AgScO2 (R-3m): theory against experiment

Band gap. Measurements give 3.8 eV (optical gap, powder, diffuse reflectance). Calculations give 1.76 eV with r²SCAN, 1.31 eV with LDA, 0.00 eV with AM05+U, 0.00 eV with PBEsol, 2.97 eV with mBJ, 1.41 eV with PBE, 0.00 eV with HSE06, 0.00 eV with WC, 0.00 eV with PBEsol+SOC and 3.89 eV with an optimally tuned hybrid with spin-orbit coupling.

Lattice constant c. Experiment gives 18.538 Å (3-layer polytype, powder). Calculations give 16.61 Å with LDA and 17.32 Å with PBEsol.

Lattice constant a. Measurements give 3.211 Å (3-layer polytype, powder). Calculations give 3.56 Å with PBEsol and 3.148 Å with LDA.